DFT results

formula, symmetry, functional, average volume per atom [Å³/atom], lab value
Ba3NiTa2O9, P-3m1, r²SCAN+U, 14, volume 13.53 Å³/atom (diffraction)
spinel ZnSc2S4, -, r²SCANh, 21, -
monoclinic In5As3Se3, Cm, HSEsol, 28, -
hexagonal ErPdIn, P-62m, r2SCAN, 21, -
tetragonal Pt6AlSn, P4/mmm, r2SCAN, 16, -
shirokshinite (K0.5Na0.5MgSi2O5F), -, r2SCAN, 12, volume 12.02 Å³/atom (diffraction)
rhombohedral Ac2Ga2Te, R-3m, r²SCAN+rVV10, 31, -
monoclinic MnTiSe4, P2/m, r²SCAN+U+rVV10, 22, -
monoclinic Nb(NS2)8(AsF6)7F6, C2/m, rev-vdW-DF2, 16, -
tetragonal Mg2ZrCu, I4/mmm, r2SCAN, 19, -
cubic Na6CoF8, Fm-3m, HSE06, 13, -
monoclinic Cu2VO3(AsO4), Cc, r²SCAN+U+rVV10, 13, -